Computed values

| formula | symmetry | system | theory | remark | result | observed |
|---|---|---|---|---|---|---|
| Sr4AlSn5O16 | Cm | - | r²SCAN | the magnetic order is undecided | net moment 0.04 μB per atom | - |
| CsBrO4 | I41/amd | - | r2SCAN+rVV10 | - | volume 19.4 Å³ per atom | volume 20.42 Å³/atom (diffraction) |
| AlZn2CuS4 | I-42m | - | a fit to the RPA's screening (on r2SCAN's bands) | - | inverse range of the screening 1.28 Å⁻¹ | - |
| LaYO2 | R-3m | neutral O vacancy | r²SCAN | - | change of the net moment by a vacancy 0.00 μB | - |
| Ti2SrBaO6 | I4mm | - | G0W0 from r2SCAN | - | calculated band gap by G0W0 3.56 eV | Ba0.5Sr0.5TiO3 (alloy, Pm-3m): optical gap 3.96 eV (film) |
| Sn5Ir6B2 | P-62m | - | r²SCAN | - | shear modulus 72 GPa; Young's modulus 193 GPa | - |
| Ag2MgSiSe3S | Pc | - | HSE | - | calculated band gap 2.42 eV | - |
| Pb3Lu5 | P63/mcm | - | r²SCAN | - | volume 27.0 Å³ per atom | - |